Simulation summary

Formula & Space group & System & Method & Remark & Result & experiment \\
\hline
YSc2GaN4 & I4/mmm & - & PBE0 & - & theoretical band gap E$_{g}$ 2.23 eV & - \\
Sn$_{2}$GeSi$_{5}$ & No. 156 & - & PET-MAD-S 1.6 (machine-learned potential) & - & formation enthalpy 0.16 eV atom⁻¹ & - \\
Ca2BiTaO6 & Pmm2 & - & DFT (PBEsol) & - & lowest zone-center optical phonon frequency (negative if imaginary) -138.5 cm-1; mean clamped-ion dielectric constant 4.388; direction-averaged n(0) 2.095 & - \\
chromium phosphide (Cr$_{3}$P) & No. 82 & under biaxial strain of +1% in the (001) plane & r2SCAN meta-GGA & doubtful: the average over energy may be far from the value at the Fermi level itself, and can even change the other way & average DOS within approximately ±0.4 eV of the Fermi level 0.943 states/eV per atom & - \\
SbVAs2F2 & P-6m2 & - & rev-vdW-DF2 & - & formation enthalpy -0.69 eV atom⁻¹ & - \\
strontium technetium oxide (Sr$_{3}$Tc$_{2}$O$_{8}$) & No. 166 & - & DFT (PBEsol) & - & formation enthalpy -2.14 eV atom⁻¹ & - \\
GeO & - & sheet & DFT (PBEsol) & - & conduction band minimum below the vacuum level 2.80 eV & - \\
Al2O3 & R-3 & -1.5% biaxial strain in the (0001) plane & DFT (PBEsol) & - & average volume per atom 8.9 Å3/atom & unstrained Al2O3 (R-3c): volume 8.47 Å³/atom (300 K, diffraction) \\
LiMgAuSn & F-43m & - & revPBE & - & average volume per atom 19.2 Å3/atom & volume 16.89 Å³/atom (diffraction) \\
Fe$_{2}$IrPd$_{3}$Ni$_{2}$ intermetallic & No. 47 & - & MACE-MPA-0 (machine-learned potential) & - & average volume per atom 13.5 Å3/atom & - \\
LaCuAl$_{3}$ intermetallic & No. 107 & - & DFT (PBE) & - & a-axis length 4.294 angstrom; lattice parameter c 10.74 angstrom; ρ$_{calc}$ 4.753 g/cm^3; mean NN distance 2.610 angstrom & - \\
Ni$_{2}$SeO & No. 123 & under 2.5 GPa pressure & DFT (PBE) & - & average DOS within approximately ±0.2 eV of the Fermi level 0.809 states/eV per atom; average band velocity magnitude at E$_{F}$ 4.436 10⁵ m/s; degree of spin polarisation around E$_{F}$ -18.72 %; largest atomic spin magnetic moment 0.874 Bohr magnetons & - \\
LiTaO3 & R-3c & +1.5% biaxial strain in the (0001) plane & DFT (PBEsol) & - & energy relative to the unstrained structure 3.709 meV/atom; avg. in-plane stress (+ = tension) 3.989 GPa & - \\
CdBeSeTe & P3m1 & - & DFT (PBE) & - & ρ$_{calc}$ 5.231 g/cm^3; mean NN distance 2.405 angstrom; a-axis length 4.163 angstrom; lattice parameter c 6.937 angstrom; ⟨d⟩ from the Be site to its 4 NNs 2.453 angstrom & - \\
hexagonal Mn$_{5}$Si$_{3}$ & - & - & DFT (PBE) & - & formation enthalpy -0.33 eV atom⁻¹ & formation enthalpy -0.26 eV/atom (D88, 298 K) \\
W$_{2}$Mo$_{2}$Ge$_{3}$Si$_{5}$ & No. 6 & - & PET-MAD-S 1.6 (machine-learned potential) & - & average volume per atom 13.9 Å3/atom & - \\
SnPbGe3SiN8 & Pm & - & optB88-vdW & - & average volume per atom 13.8 Å3/atom & - \\
8H-SiC & No. 186 & under biaxial strain of +1.5% in the (0001) plane & Tersoff (force field) & - & energy relative to the unstrained structure 8.372 meV/atom; avg. in-plane stress (+ = tension) 8.389 GPa & - \\
Cu4Zn4AsP3 & P-43m & -3% biaxial strain in the (001) plane & DFT-LDA & - & average DOS within approximately ±0.4 eV of the Fermi level 0.098 states/eV per atom; avg. in-plane stress (+ = tension) -3.581 GPa & - \\
ZnIn$_{2}$SiO$_{6}$ & No. 187 & - & DFT (PBE) & - & ρ$_{calc}$ 5.748 g/cm^3; mean NN distance 1.918 angstrom; a-axis length 3.362 angstrom; lattice parameter c 12.37 angstrom; ⟨d⟩ from the Si site to its 5 NNs 1.831 angstrom & - \\
HgZnSiSe$_{2}$S$_{2}$ & No. 81 & under biaxial strain of -3% in the (110) plane & PBE0 & - & theoretical band gap E$_{g}$ 2.70 eV & - \\
tin tungsten oxide (SnWO$_{5}$) & No. 107 & - & DFT (PBEsol) & doubtful & hole eff. mass (directional harmonic avg.) 1.557 m₀ & - \\
Ba2SrHfTi2O9 & Cmmm & - & r2SCAN meta-GGA & - & a-axis length 5.697 angstrom; unit-cell parameter b 17.06 angstrom; lattice parameter c 4.044 angstrom; ρ$_{calc}$ 6.596 g/cm^3; mean NN distance 2.148 angstrom; shortest bond length from Sr to its first coordination sphere 2.828 angstrom & - \\
low cristobalite (SiO$_{2}$) & - & - & DFT (PBEsol) & - & ΔE vs. anatase -126.6 meV/atom & - \\